Computed values

Compound & Space group & Case & Functional & Remark & top zone-centre optical mode [cm-1] & measured \\
\hline
EuMg5Ga2 & Immm, no. 71 & - & SevenNet-0 (machine-learned potential) & without LO-TO splitting & 223 & - \\
LaFe2Sn & P63/mmc & - & r²SCAN & doubtful; without LO-TO splitting & 248 & - \\
CdSbTe2Cl & C2/m, no. 12 & - & MACE-MPA-0 (machine-learned potential) & without LO-TO splitting & 188 & - \\
Sc2Pd3Ag & P4mm, no. 99 & - & SevenNet-0 (machine-learned potential) & without LO-TO splitting & 208 & - \\
Nb2VCr & P4/mmm, no. 123 & - & r²SCAN & without LO-TO splitting & 268 & - \\
Cu8Ag3 & C2/m, no. 12 & - & SevenNet-0 (machine-learned potential) & without LO-TO splitting & 204 & - \\
La2Ni3MnGa4 & P-4m2, no. 115 & - & PET-OMat-S (machine-learned potential) & without LO-TO splitting & 232 & - \\
C2H3N & P2_1/c, no. 14 & pressurized to 1.5 GPa & rVV10 & without LO-TO splitting & 3051 & C2H3N (P21/c) at ambient pressure: highest zone-centre phonon 3000 cm⁻¹ (81 K, infrared transmission) \\
HfPd4Zn & F-43m, no. 216 & - & PET-OMat-S (machine-learned potential) & without LO-TO splitting & 333 & - \\
C2H4N4 & P2_1/c, no. 14 & - & rVV10 & without LO-TO splitting & 3219 & - \\
RbRhSe2 & R-3m & - & r²SCAN & without LO-TO splitting & 230 & - \\
Mg2NiCu3 & R-3m, no. 166 & - & EAM (force field) & without LO-TO splitting & 290 & - \\
AlW5 & C2/m, no. 12 & - & HSE & without LO-TO splitting & 326 & - \\
HfTa2Si2 & P4/mbm & - & MACE-MPA-0 (machine-learned potential) & without LO-TO splitting & 369 & - \\
Ag8Fe & I4/mmm, no. 139 & - & GGA-PBEsol & not the ground state; without LO-TO splitting & 174 & - \\
Mg2SnSiN4 & I-4, no. 82 & -4.5% biaxial strain parallel to (001) & r²SCAN & without LO-TO splitting & 813 & - \\
LaYAl2 & Amm2, no. 38 & - & PET-OMat-S (machine-learned potential) & without LO-TO splitting & 303 & - \\
ZrMnIrGe & F-43m, no. 216 & - & HISS & without LO-TO splitting & 265 & - \\
Mg2AgF5 & Cmcm, no. 63 & - & PBE0-1/3 & without LO-TO splitting & 535 & - \\
Hf3ZrO8 & Amm2 & - & GGA-PBEsol & without LO-TO splitting & 674 & - \\
RbAlS2 & C2/c, no. 15 & - & PET-OMat-S+D3(BJ) (machine-learned potential) & without LO-TO splitting & 524 & - \\
NbMn4Mo5 & P4/mmm & - & PET-OMat-S (machine-learned potential) & without LO-TO splitting & 244 & - \\
CO2-III & Cmce & - & r2SCAN+D3(BJ) & without LO-TO splitting & 2390 & CO2 (alpha-CO2 (cubic), Pa-3): highest zone-centre phonon 2344 cm⁻¹ (film, 65 K, infrared transmission spectroscopy) \\
Cu2MgGeS2Se2 & C2, no. 5 & - & MACE-MPA-0 (machine-learned potential) & without LO-TO splitting & 317 & - \\
PdAu6Al & I4/mmm, no. 139 & - & GGA-PBEsol & without LO-TO splitting & 221 & - \\
Sb6TeO12 & R-3, no. 148 & - & GGA-PBEsol & without LO-TO splitting & 731 & - \\
COTe & R3m, no. 160 & pressurized to 1 GPa & HSE06+D3 & without LO-TO splitting & 2025 & - \\
TaTi2 & Fd-3m, no. 227 & - & MACE-MPA-0 (machine-learned potential) & without LO-TO splitting & 216 & - \\
AuCuFe2O4 & P-6m2 & - & SevenNet-l3i5 (machine-learned potential) & without LO-TO splitting & 610 & - \\
CrHfF6 & I4/mmm & - & GGA-PBEsol & without LO-TO splitting & 660 & - \\
ScPtCu2 & P4/mmm & - & HSE & without LO-TO splitting & 231 & - \\
Co2PtMn & Pmmm, no. 47 & - & GGA-PBEsol & not the ground state; without LO-TO splitting & 245 & - \\